SnGeSSe, sheet, +1% biaxial strain in its plane by LDA -> computed lowest direct band-gap energy E_dir 1.219 eV
Zr2P2ClBr, two-dimensional (2D) nanosheet by HSE06 (remark: doubtful: the step to a band edge, which was taken from another method's bands, may not hold here) -> computed band gap Eg 0.6 eV
Zn2BaPAs in P4mm by PBEsol -> average DOS within approximately ±0.2 eV of the Fermi level 0.063 states/eV per atom
HfSiC2 in P3m1 by PBE (remark: doubtful) -> conduction-band effective mass 0.62 m_0
CrCdSe2 in R3m by LDA -> magnetic moment per atom 1.0 μ_B/atom
ZrHf2S3Se3, two-dimensional (2D) nanosheet, +2% uniaxial strain along the shortest lattice vector, other dimensions fixed by PBEsol -> ionization energy 5.9 eV
rock salt PbTe in Fm-3m, under uniaxial strain of +2.4% in the [001] direction by MACE-MPA-0 (machine-learned potential) -> V/N 36 Å³ per atom; vs measured: unstrained PbTe (Fm-3m): volume 33.61 Å³/atom (298 K, diffraction)
BaSrHf2O6 in Amm2 by r2SCAN -> ΔHf -3.5 eV per atom
ReMoS4, two-dimensional (2D) nanosheet by PBE -> E_vac − EF 4.5 eV
Pt2Ni2GeSi3 in Pm, +1% biaxial strain in the (010) plane by PET-OMat-S (machine-learned potential) -> E(ε) − E(0) 1.283 meV/atom, mean biaxial stress (tension positive) 1.460 GPa
AlNO4 in P3_221 by SevenNet-l3i5+D3(BJ) (machine-learned potential) -> polycrystalline shear modulus in the Voigt-Reuss-Hill approximation 36.67 GPa, aggregate Young's modulus Y (VRH) 94.36 GPa, C11 101.1 GPa, C12 49.55 GPa, C13 52.00 GPa, C33 173.2 GPa
Al4CuIr in P4/mmm by MACE-MPA-0 (machine-learned potential) -> lowest q = 0 optical phonon frequency ν_opt (minus sign if imaginary) 92.62 cm⁻¹
Co4NbTi in Pmma, (010)-plane biaxial strain: +2.4%, cell clamped out of plane by PBEsol -> average DOS within approximately ±0.4 eV of the Fermi level 1.515 states/eV per atom, spin polarisation near the Fermi level -16.31 %, highest spin magnetic moment among all atomic sites 0.673 μB, E(ε) − E(0) 21.27 meV/atom, mean biaxial stress (tension positive) 11.30 GPa
CsTlClF2 in Imm2 by r²SCAN+D3(BJ) -> ΔHf -2.2 eV per atom
galena (PbS) in Fm-3m by r2SCAN -> polycrystalline shear modulus in the Voigt-Reuss-Hill approximation 32.28 GPa, aggregate Young's modulus Y (VRH) 81.70 GPa, C11 138.8 GPa, C12 17.64 GPa, C44 20.59 GPa; vs measured: shear modulus 27.9 GPa (isotropic average of measured elastic constants), Young's modulus 70.2 GPa (300 K, ultrasonic pulse-echo), C11 126 GPa (cubic, single crystal, 298 K), C12 29.8 GPa (300 K), C44 24.8 GPa (300 K)
Zn3S2Se in Imm2, (010)-plane biaxial strain: -3%, cell clamped out of plane by PBEsol (remark: without LO-TO splitting) -> ω_max(Γ) 356 cm⁻¹
MoTaTi2Si4 in Pmm2 by PBEsol -> average DOS within approximately ±0.2 eV of the Fermi level 0.450 states/eV per atom
monoclinic Li2ZrO3 in C2/c, +1.5% biaxial strain in the (001) plane by MACE-MPA-0+D3(BJ) (machine-learned potential) -> V/N 10 Å³ per atom
GaBN2 in P-6m2 by PBEsol (remark: doubtful: it includes the strain energy of another functional's geometry) -> ΔHf 0.3 eV per atom
cubic CdKF3 by PBEsol -> Poisson's ratio (Voigt–Reuss–Hill average) 0.345, polycrystalline longitudinal elastic wave velocity vl 4.750 km/s, isotropic aggregate VS 2.308 km/s, Debye temperature from elastic wave velocities 301.5 K
In4Ni3Au in P3m1 by PBEsol -> V/N 18 Å³ per atom
ZnMgO2 in P3m1, P3m1-type order, 33% pairs of dissimilar atoms by HSE06@PBE -> computed band gap Eg 3.3 eV; vs measured: Mg0.5Zn0.5O (alloy): band gap 4.5 eV (film)
AlCuO2 in P3m1, at 4 gigapascals by PBE -> V/N 11 Å³ per atom; vs measured: AlCuO2 (R-3m) at ambient pressure: volume 10.04 Å³/atom (diffraction)
Pb4S3Se in C2/m by r2SCAN -> V/N 27 Å³ per atom
TiZrBa2O6 in P4/mmm, under uniaxial strain of -1.2% in the [110] direction by MACE-MPA-0+D3(BJ) (machine-learned potential) -> V/N 14 Å³ per atom
ilmenite CdSnO3 in R-3, -0.5% biaxial strain in the (0001) plane by PBEsol (remark: doubtful) -> harmonic average of the effective mass of holes over crystal directions 2.396 m_0
Sb2Te3, two-dimensional (2D) nanosheet, biaxially strained in plane by -0.5% by PBE+D3(BJ) -> electron affinity 4.0 eV
ZnHgS2 in P3m1 by revPBE (remark: without LO-TO splitting) -> ω_max(Γ) 297 cm⁻¹
ZnMg3O4 in P3m1 by LDA -> V/N 12 Å³ per atom
AuSbAsCl in R3m by PBEsol -> ΔHf 0.0 eV per atom
AlInSe3 in P6_3/mmc, at the lattice parameters of InAlS3 by revPBE+D3(BJ) -> computed band gap Eg 0.8 eV
TiIn in Pm-3m by MACE-MPA-0 (machine-learned potential) -> ΔHf 0.0 eV per atom